Calculated properties

| Formula | Symmetry | Case | Theory | Remark | Result | measured |
|---|---|---|---|---|---|---|
| Al3AgCo2 | P3m1, No. 156 | lattice parameters set to Co2CuAl3 values | OFR2 | - | net magnetic moment μ 0.52 Bohr magnetons per atom | - |
| AlS2 | P-1 | - | r2SCAN+D3(BJ) | - | incompressibility 24 GPa | - |
| wurtzite AlN | P63mc | +3.38% shear strain between [11-20] and [1-100] | HSE06+BSE | - | refractive index n at 589 nm with electron-hole interaction 2.212 | unstrained AlN (P63mc): refractive index = 2.15 (infrared) |
| Al4CuCo2 | R-3m, No. 166 | - | LDA | - | formation energy -0.47 eV/atom | - |
| FeB-type MnB | Pnma, No. 62 | under uniaxial strain of -0.75% in the [010] direction | PBEsol | - | lattice parameter a 5.376 angstrom; unit-cell edge length b 2.940 angstrom; lattice parameter c 4.076 angstrom; density 6.779 g/cm3; ⟨d_NN⟩ 1.963 angstrom; shortest center-to-vertex distance in the B coordination polyhedron 1.791 angstrom | MnB (Pnma): a = 5.563, b = 2.977, c = 4.147 Å (300 K, diffraction, on the paper's own axes); unstrained MnB (orthorhombic, Pnma): density = 6.45 g/cm³ |
| C2N4O4Te3 | C2/c, No. 15 | under uniaxial strain of +2% in the [100] direction | HSE06+D3 | - | calculated smallest direct gap 1.319 eV | - |
| Zn2Cd5Se7 | R3m, No. 160 | - | SevenNet-0 (machine-learned potential) | - | incompressibility 47 GPa | - |
| Al5NiWTi | P2, No. 3 | - | PET-OMat-S (machine-learned potential) | - | G_Hill 77.83 GPa; Young's modulus E in the Hill approximation 195.2 GPa; ν_VRH 0.254; polycrystalline longitudinal sound velocity 6.284 km/s; transverse sound velocity v_t of the polycrystalline aggregate 3.608 km/s; Debye temperature from elastic wave velocities 486.3 K | - |
| α-O | C2/m, No. 12 | -4.5% equibiaxial strain in (100) | rVV10 | - | maximum first-shell O–neighbour separation r_max 1.228 angstrom; lattice strain perpendicular to the (100) planes 4.338 % | - |
| Pt2NiAgCo8 | P2/m | -1% uniaxial strain along [010] | r2SCAN | - | calculated band gap 0.00 eV | - |
| GeBi2Se2Te2 | R-3m, No. 166 | - | LDA | doubtful: the average over energy may be far from the value at the Fermi level itself, and can even change the other way | electronic DOS in a window of about ±0.2 eV centered on the Fermi energy 0.375 states/eV per atom | - |
| ZnCu2GeS4 | P1, No. 1 | - | r2SCAN | - | total energy with respect to the I-42m-ordered phase 5.662 meV/atom | - |